Sn₃S₂Se₄ (space group P-3m1, no. 164), P-3m1-ordered, unlike-pair fraction 33%
functional: DFT-HSE06
calculated smallest valence-to-conduction band gap at the same k-point: 1.547 eV

CaPbSn₂O₆ (space group Pmm2, no. 25), with the lattice vectors of CaPbZr₂O₆
functional: WC
calculated smallest valence-to-conduction band gap at the same k-point: 1.276 eV

BAlN₂ (space group P-4m2, no. 115)
functional: GLLB-SC
calculated smallest valence-to-conduction band gap at the same k-point: 5.368 eV

Si₃Ge₂Sn (space group Imm2, no. 44), ε = -2.4% along [100], all other strain components zero
functional: PBE0
remark: doubtful: the step to a band edge, which was taken from another method's bands, may not hold here
calculated smallest valence-to-conduction band gap at the same k-point: 1.488 eV

6H-carborundum (space group P6₃mc, no. 186), initialized in form 2 of P63mc
functional: DFT-PBEsol
calculated smallest valence-to-conduction band gap at the same k-point: 3.015 eV
expt.: SiC (3C, F-43m): smallest direct gap 6.0 eV (298 K)

LiHS (lithium bisulfide) (space group Pmc2₁, no. 26), -2% [010] uniaxial strain
functional: HSE06@PBE
calculated smallest valence-to-conduction band gap at the same k-point: 4.584 eV

SrGa₂TiO₆ (space group R32, no. 155), with the lattice vectors of SrAl₂TiO₆
functional: DFT-HSE06
calculated smallest valence-to-conduction band gap at the same k-point: 3.305 eV

BaSrTiSnO₆ (space group F-43m, no. 216), with the lattice vectors of BaSrZrSnO₆
functional: DFT-PBE
calculated smallest valence-to-conduction band gap at the same k-point: 1.960 eV

KYS2 (space group R-3m)
functional: mBJ
calculated smallest valence-to-conduction band gap at the same k-point: 4.029 eV

MgCdHg₃ZnTe₆ (space group P1, no. 1), +2.4% [010] uniaxial strain
functional: DFT-r2SCAN
calculated smallest valence-to-conduction band gap at the same k-point: 0.480 eV

Ga₂SeS (space group P-6m2, no. 187)
functional: HSE06@PBE
calculated smallest valence-to-conduction band gap at the same k-point: 1.762 eV

W₃MoS₈ (space group Imm2, no. 44), ε = -3% along [100], all other strain components zero
functional: GFN1-xTB (tight binding)
calculated smallest valence-to-conduction band gap at the same k-point: 1.741 eV
expt.: Mo0.25W0.75S2 (alloy, P63/mmc): optical gap 1.9 eV (1 layer, reflectance contrast at room temperature)